DFT results

When Fe3AlO6 in Pna2_1 is calculated with r2SCAN meta-GGA, the volume is 10.1 Å³ per atom.
We ran DFT (PBE) on CoCrO3 in R-3 and found that its volume is 9.2 Å³ per atom.
Experimentally, NaCrSe2 (R-3m) has a volume of 20.50 Å³/atom (300 K, diffraction). When NaCrSe2 in Fd-3m is calculated with DFT (PBE), the volume is 20.7 Å³ per atom.
When TlMgCl3 in C2/c (non-spin-polarized) is calculated with r2SCAN+rVV10, the volume is 24.9 Å³ per atom.
When YbBi2 in Cmcm is calculated with r2SCAN meta-GGA, the volume is 30.0 Å³ per atom.
When Hf2Rh4GaSb in P4/mmm is calculated with r2SCAN meta-GGA, the volume is 16.0 Å³ per atom.
We ran DFT (PBE) on Zr3Ge2 in P4/mbm and found that its volume is 19.6 Å³ per atom.
When BaAgFeIrO6 in R3 is calculated with r2SCAN+U, the volume is 12.2 Å³ per atom.
When ZnB2O4 in P21212 is calculated with DFT (PBE), the volume is 13.0 Å³ per atom.
We ran r2SCAN+rVV10 on (H3O)NaH3IO6 in R3 and found that its volume is 9.1 Å³ per atom.
In experiments on K2CrO4 (Pnma), the volume is 16.84 Å³/atom (diffraction). We ran r2SCAN+U on K2CrO4 in Fd-3m and found that its volume is 16.2 Å³ per atom.
When Ag2ScVS4 in Pmma is calculated with r2SCAN meta-GGA, the volume is 21.4 Å³ per atom.
When CsXeF2(BF4) in P3m1 is calculated with r2SCANh, the volume is 30.6 Å³ per atom.
When Be4MnN4F in I-4 is calculated with r2SCAN+rVV10, the volume is 8.1 Å³ per atom.
We ran r2SCAN meta-GGA on Ti3FeB5 in P-3m1 and found that its volume is 9.6 Å³ per atom.
When Li2Co3O5 in P-1 is calculated with r2SCAN+U, the volume is 8.3 Å³ per atom.
When Lu5Ga3O12 in P-1 is calculated with HSE06 hybrid DFT, the volume is 11.4 Å³ per atom.
In the lab, Cs2S (Pnma) shows a volume of 39.93 Å³/atom (diffraction). When Cs2S in Pbca is calculated with r2SCAN meta-GGA, the volume is 42.0 Å³ per atom.
Measurements on RhTe2 (Pa-3) find a volume of 22.27 Å³/atom (diffraction). When 1T-RhTe2 in P-3m1 is calculated with r2SCAN+rVV10, the volume is 24.0 Å³ per atom.
We ran r2SCAN meta-GGA on LiLaCu2P2 in P-3m1 and found that its volume is 16.2 Å³ per atom.
When Na4Ga3As3O2 in P3m1 (no spin) is calculated with r2SCAN meta-GGA, the volume is 18.7 Å³ per atom.
Experiment gives TiO2 (P21/c) a volume of 8.68 Å³/atom (diffraction). We ran DFT (PBE) on baddeleyite-type TiO2 in P2_1/c and found that its volume is 10.0 Å³ per atom.
When ThRhGe in I4_1md is calculated with r2SCAN meta-GGA, the volume is 21.5 Å³ per atom.
We ran r2SCAN+rVV10 on NaNiSe in P4/nmm and found that its volume is 17.4 Å³ per atom.
When TcAlSi in P4/nmm is calculated with r2SCAN meta-GGA, the volume is 13.4 Å³ per atom.
Experimentally, Rb2NaBiF6 (Fm-3m) has a volume of 18.24 Å³/atom (diffraction). We ran DFT (PBE) on elpasolite Rb2NaBiF6 and found that its volume is 19.4 Å³ per atom.
When Bi3O3ClF2 in Pmn2_1 is calculated with DFT (PBE), the volume is 17.5 Å³ per atom.
When CrMoI6 in Fdd2 is calculated with DFT (PBE), the volume is 38.0 Å³ per atom.
When RuBeSi in Cmcm is calculated with r2SCAN meta-GGA, the volume is 11.2 Å³ per atom.
We ran HSE06 hybrid DFT on Li2MgGe in P63mc and found that its volume is 17.4 Å³ per atom.
We ran r2SCAN meta-GGA on Cs2Mg5Pb3 in I4/mmm and found that its volume is 32.7 Å³ per atom.
We ran r2SCAN meta-GGA on CoIr2Pd2 in R-3m and found that its volume is 13.9 Å³ per atom.